Calculations on RbGaP (C2/m) with LDA yield a mean electron mass of 0.21 electron masses.
With PBEsol, we obtain for hexagonal CsLaS2 (P6_3/mmc) a mean electron mass of 0.60 electron masses.
With AM05, we obtain for monoclinic InAl5As5Sb (Cm) (remark: doubtful) a mean electron mass of 0.11 electron masses.
With LDA, we obtain for a nanosheet of ordered In0.75Ga0.25Te (+0.75% uniaxial strain along a shortest lattice vector) a mean electron mass of 0.15 electron masses.
With PBEsol, we obtain for Mg2Pb3S3Se2 (Imm2) (+2% biaxial strain in the (001) plane) a mean electron mass of 0.23 electron masses.
Calculations on monoclinic ScIn3Se4Te2 (Cm) (on the lattice of ScSb3Se4Te2) with r2SCAN+D3(BJ) (remark: doubtful) yield a mean electron mass of 0.13 electron masses.
Calculations on Tl2GaAl2N5 (I-4m2) (on the lattice of In2GaAl2N5) with mBJ yield a mean electron mass of 0.15 electron masses.
Calculations on 10H-ZnS with PBEsol yield a mean electron mass of 0.17 electron masses. When ZnS (F-43m) is measured, the electron mass is 0.2 m_e (infrared cyclotron resonance in pulsed fields).
Calculations on orthorhombic C3H5N3O8 (Cmc2_1) (-1.5% biaxial strain in the (001) plane, other dimensions held) with r2SCAN+D3(BJ) (remark: doubtful) yield a mean electron mass of 6.40 electron masses.
With HSE06+D3, we obtain for RuO4 (C2/c) a mean electron mass of 2.35 electron masses.
Calculations on trigonal Zr2PtS2Se4 (P3m1) with r2SCAN+rVV10 yield a mean electron mass of 0.58 electron masses.
Calculations on RbKSrCr2O8 (R3m) (+4.5% biaxial strain in the (0001) plane, other dimensions held) with PBEsol yield a mean electron mass of 2.86 electron masses.
Calculations on rhombohedral Mg3Sc2O6 (R3m) (on the lattice of Mg3Ga2O6) with optPBE-vdW yield a mean electron mass of 0.72 electron masses.
Calculations on trigonal Hf3Pt2NiSi3 (P3m1) with r2SCAN yield a mean electron mass of 1.04 electron masses.
With HSE06, we obtain for hexagonal Cs4K2SbP (P-6m2) a mean electron mass of 0.20 electron masses.
With PBEsol, we obtain for PbCdF4 (P4/mmm) (at 15 GPa) a mean electron mass of 0.42 electron masses.
Calculations on Ba2PbZr3O9 (C2) (+3.6% biaxial strain in the (100) plane, other dimensions held) with PBEsol yield a mean electron mass of 0.75 electron masses.
With HSE06, we obtain for cubic Cs2NaGaBr6 (Fm-3m) a mean electron mass of 0.34 electron masses.
With PBEsol, we obtain for tetragonal Pb2HfZrO6 (P4/mmm) (remark: doubtful) a mean electron mass of 0.26 electron masses.
With N12, we obtain for rhombohedral KTlI2 (R-3m) (at 2 GPa) a mean electron mass of 0.38 electron masses.
With r2SCAN+rVV10, we obtain for As2Se3 (Pnma) a mean electron mass of 0.29 electron masses. Experimentally, As2Se3 (phase not stated) has an electron mass of 0.36 m_e.
With HSE06, we obtain for NaInHfF6 (P312) (+1% biaxial strain in the (10-10) plane) (remark: doubtful) a mean electron mass of 0.73 electron masses.
With r2SCAN, we obtain for monoclinic Cs2KHSe2O8 (C2/m) a mean electron mass of 0.57 electron masses.
With r2SCAN, we obtain for Y2CuAgO4 (P-6m2) a mean electron mass of 0.84 electron masses.